Computed values

Compound & Symmetry & Case & Functional & Remark & Result & measured \\
\hline
barium tellurite & P2_1/m & (001)-oriented surface, 6.8 Å film & HSE06@PBE & - & VBM depth below vacuum 6.2 eV & - \\
NiCuAl3 & P3m1 & (11-20) surface, 6.1 Å film & DFT-PBE & - & vacuum work function 4.6 eV & - \\
GaAlB2N4 & P3m1 & (11-20) surface, 4.3 Å film & RPBE & - & calculated min. direct gap 1.571 eV & - \\
Al3Ni2 & R-3m & (10-11)-oriented surface, 9.5 Å film & DFT-PBE & - & mean density of states in a window of roughly ±0.2 eV centred on E_F 0.584 states/eV per atom & - \\
KRbAgAlF6 & F-43m & Vac_K^{0} center, 40-atom cell & DFT-PBE & - & net spin magnetisation per cell 1 μB; maximum local spin moment 0.187 μB & - \\
BiSb7Te12 & R3m & - & DFT (LDA) & - & Bi2Te3–Sb2Te3 mixing energy (R-3m endmembers as reference) 0.974 meV/atom & - \\
ordered AlAs0.75Sb0.25 & R3m & - & DFT-PBE & without LO-TO splitting & highest phonon wavenumber at q = 0 (without LO–TO splitting) 366 cm⁻¹ & - \\
α-platinic oxide & P-3m1 & sheet, 4 layers & rev-vdW-DF2 & - & cleavage energy E_cl 0.4 J/m² & - \\
Ni3Al4 & C2/m & (001) surface, 4.5 Å film & DFT-PBEsol & - & surface formation energy 1.6 J/m² & - \\
Ge2BiSbTe5 & Cm & (010)-oriented surface, 6.1 Å film & DFT-PBEsol & - & VBM depth below vacuum 4.5 eV & - \\
C40 niobium disilicide & - & (0001)-oriented surface, 6.6 Å film & PET-OMAD-S (machine-learned potential) & - & surface formation energy 2.1 J/m² & - \\
GaAlO3 & R-3 & (10-11)-oriented surface, 12.2 Å film & DFT-PBE & - & average nearest-neighbour interatomic distance 1.848 Å; slab thickness between the outermost nuclei 12.00 Å; smallest interatomic separation 1.757 Å & - \\
Ag2InGaSe4 & C2 & under +2.4% of biaxial strain in the (110) plane & DFT-PBEsol & - & unit cell dimension a 8.263 Å; cell parameter along the b axis 11.80 Å; c lattice constant 5.987 Å & - \\
Remeika phase La3Co4Sn13 & - & Sn_Co^{0} center, 40-atom cell & LAK & - & mean density of states in a window of roughly ±0.4 eV centred on E_F 0.375 states/eV per atom & - \\
In4GaSb3As2 & Cm & - & HSE03 & doubtful: it includes the strain energy of another functional's geometry & In4GaSb5–In4GaAs5 mixing energy (Imm2 endmembers as reference) 11.77 meV/atom & - \\
BiAuO3 & Ama2 & (010) surface, 6.6 Å film & DFT-PBEsol & - & surface formation energy 0.7 J/m² & - \\
BaZn2P2 & I4/mmm & (100)-oriented surface, 4.0 Å film & r2SCAN+SOC & - & VBM depth below vacuum 3.6 eV & BaZn2P2 (I4/mmm): ionisation energy 4.9 eV (powder, photoelectron yield spectroscopy) \\
nickel monosilicide & - & (001) film, about 11 Å thick, with Pd for the outermost Ni & DFT-PBEsol & - & average nearest-neighbour interatomic distance 2.276 Å; geometric thickness (center to center of the outermost atoms) 10.04 Å; nearest-neighbour separation between a substitutional atom and the host film 2.404 Å & - \\
CdZnO2 & Cmmm & - & MACE-MPA-0 (machine-learned potential) & - & volume per atom 15 Å³ per atom & - \\
LiAlO2 & P41212 & (001) surface, 11.0 Å film & DFT-PBE & - & VBM depth below vacuum 6.3 eV & - \\
Ni2TlS2 & - & (101) film, about 7 Å thick, with O for the outermost S & DFT-PBEsol & - & vacuum work function 4.7 eV & - \\
AgCu2Sn & P-6m2 & (11-20) surface, 8.1 Å film & DFT (LDA) & doubtful: the cells may differ in a second way, such as a distortion that only some of them made, so their differences needn't come from the stated change & surface formation energy 1.1 J/m² & - \\
NiAs-type zirconium monotelluride & - & - & DFT-PBE & - & unit cell dimension a 3.737 Å; c lattice constant 7.915 Å; D_calc 7.593 g/cm3; average nearest-neighbour interatomic distance 2.927 Å; smallest interatomic separation 2.927 Å & a = 3.962, c = 6.693 Å (diffraction) \\
B1 yttrium monoantimonide & - & - & DFT-PBE & doubtful: it includes the strain energy of another functional's geometry & ΔE_f -1.2 eV atom⁻¹ & formation enthalpy -50 kcal/mol (NaCl type) \\